First-principles data

- orthorhombic CaLaNiCu in Amm2: PBEsol V/N 22.2 Å3/atom
- SC16 gallium(III) arsenide in Pa-3, +1% uniaxial strain along [001]: r2SCAN50 V/N 20.5 Å3/atom [observed: unstrained GaAs (F-43m): volume = 22.59 Å³/atom (diffraction)]
- BeZn2Se3 in P3m1: PET-OMat-S (machine-learned potential) V/N 21.5 Å3/atom
- monoclinic ZrTiAs2O in C2/m: PBEsol V/N 17.6 Å3/atom
- orthorhombic Ta4Nb4MnFe in Cmmm, +0.8% uniaxial strain along [010]: PBEsol V/N 16.1 Å3/atom
- AgBTe2 in I-42d: OFR2 V/N 23.8 Å3/atom
- Cu2SnBr6 in R-3, at 4 GPa: HSE06+D3 V/N 23.9 Å3/atom
- rhombohedral HgZnTe2 in R3m: SCAN+rVV10 V/N 30.7 Å3/atom
- monoclinic InGaAl2N4 in C2/m, at 7.5 GPa: PBEsol V/N 9.4 Å3/atom
- tetragonal Ta5Fe in P4/mmm, -2.4% biaxial strain in the (100) plane: PET-OMat-S (machine-learned potential) V/N 16.7 Å3/atom
- monoclinic Ag2Cd2I5Cl in Cm: PBEsol V/N 34.1 Å3/atom
- cubic MgTiCu2 in Fm-3m: revTPSS V/N 14.3 Å3/atom